Computed values

With r2SCAN, we obtain for ZnCd4Se5 (space group I-4) a V/N of 27.5 Å³/atom. With r2SCAN, we obtain for CaNiZn4 (space group P-6m2) a formation energy per atom of -0.27 eV/atom. Calculations on Rb2OsO2F4 (space group C2/m) (+2.25% shear strain between [010] and [100]) with r²SCAN-L yield a strain energy Es of 0.453 meV/atom and a tangential stress of 0.395 GPa. With r2SCAN, we obtain for argutite (germanium(IV) oxide) (biaxially strained by -2.25% in the (110) plane) a strain energy Es of 22.06 meV/atom and an avg. in-plane stress (+ = tension) of -17.72 GPa. With r2SCAN, we obtain for SnZnSSe (space group R3̄m) a mass per unit volume of 5.696 g cm⁻³, a mean nearest-neighbour distance of 2.710 Å, a length of lattice vector a of 3.920 Å, a lattice parameter c of 38.80 Å and a mean Zn-site bond distance (CN = 6) of 2.655 Å. With HSE06, we obtain for CuInTe₂ (copper indium ditelluride) (space group I4̄2d) a calculated lowest direct bandgap of 0.967 eV. Measurements on it find a band gap of 0.96 eV. Calculations on In₂MgSe₃S (space group P1) with LDA yield a formation energy per atom of -0.79 eV/atom. Calculations on Ag₃CdAu₂Pd₆ (space group I4mm) with r2SCAN yield a formation energy per atom of -0.15 eV/atom. Calculations on In₂Ga₃N₄Sb (space group Imm2) with HSE12s yield a density of electronic states g(E) within roughly 0.2 eV on either side of the Fermi level of 0.090 states/eV per atom. Calculations on AlGaN₂ (space group R3m) (under 2 GPa pressure) with PBEsol on HSE06 bands with spin–orbit coupling yield an isotropically averaged electron mobility μe at 300 K of 1383 cm2/V·s, a 300 K electron mobility parallel to the basal plane of 1370 cm2/V·s, a c-axis electron mobility at 300 K of 1409 cm2/V·s, a hole mobility at 300 K averaged over x, y and z of 66.17 cm2/V·s, a hole mobility in the ab plane at 300 K of 90.69 cm2/V·s and a hole mobility parallel to c at T = 300 K of 17.14 cm2/V·s. Experimentally, Al0.5Ga0.5N (alloy, P63mc) has an electron mobility of 74 cm²/(V s) (film, 4.4e+18 carriers per cm³, n-type, Si-In co-doped) and an electron mobility of 33.6 cm²/(V s) (film, doped, 1.4e+18 carriers per cm³, 295 K, Hall mobility, van der Pauw Hall effect). Experimentally, Al0.5Ga0.5N (alloy, wurtzite, P63mc) has a hole mobility of 2.7 cm²/(V s) (film, 2.2e+17 carriers per cm³, p-type, Mg-doped, on AlN/sapphire template). Calculations on MoZr₂Ti (space group Fm3̄m) with PBEsol yield a c44 of 19.62 GPa, a polycrystalline Poisson's ratio ν (Hill average) of 0.424, a polycrystalline P-wave velocity of 4.662 km s⁻¹, a speed of sound (shear waves, polycrystal) of 1.697 km s⁻¹ and an elastic Debye temperature θD of 216.7 K. Calculations on CoSn₂ (cobalt distannide) (space group Fm3̄m) (biaxially strained by -0.5% in the (001) plane) with HSE06 yield a density of electronic states g(E) within roughly 0.2 eV on either side of the Fermi level of 0.403 states/eV per atom, a Fermi-surface average of vF of 8.058 10⁵ m/s, a strain energy Es of 0.553 meV/atom and an avg. in-plane stress (+ = tension) of -0.959 GPa. With r2SCAN, we obtain for GaIn₃P₂Sb₂ (space group C2) (under biaxial strain of +3% in the (100) plane, other dimensions fixed) (remark: without LO-TO splitting) an ω_max(Γ) of 301 1/cm. With r2SCAN, we obtain for BaCuAlSi2 (space group I-4m2) (-0.8% uniaxial strain along [001]) a density of electronic states g(E) within roughly 0.2 eV on either side of the Fermi level of 0.199 states/eV per atom, a strain energy Es of 0.328 meV/atom and a tension-positive uniaxial stress of -0.821 GPa. With optPBE-vdW, we obtain for AuTa₈ (space group I4/mmm) a density of electronic states g(E) within roughly 0.2 eV on either side of the Fermi level of 0.822 states/eV per atom. With HSE03, we obtain for ZrHfNbN3 (space group P3m1) (-2.25% biaxial strain in the (0001) plane) a lowest q = 0 optical phonon frequency ν_opt (minus sign if imaginary) of 126.0 1/cm. Calculations on Ca2Zn4B4ON (space group Cmmm) (on the lattice of Ca2Co4B4ON) with HSE06 yield a calculated energy band gap of 0.00 eV. Calculations on V3Ru (space group Pm-3n) with PET-MAD-S 1.6 (machine-learned potential) yield a V/N of 13.4 Å³/atom. With mTASK, we obtain for Rb₂H₂S (space group C2/c) (fixed K₂H₂S cell) a calculated lowest direct bandgap of 6.811 eV. Calculations on Au5Pt3 (space group P4/mmm) with HSE06 yield a calculated energy band gap of 0.00 eV. With LDA, we obtain for BiAgBaSr (space group F4̄3m) a V/N of 31.9 Å³/atom. Calculations on KHI₂ (space group R3̄m) with r²SCAN+D3(BJ) yield a formation energy per atom of -0.99 eV/atom. Calculations on KHBr₂ (space group R3̄m) with r²SCAN+D3(BJ) yield a calculated lowest direct bandgap of 5.308 eV. Calculations on CdSe (space group R3m) (-3% uniaxial strain along [1-100], other dimensions held) with r2SCAN (remark: without LO-TO splitting) yield an ω_max(Γ) of 206 1/cm.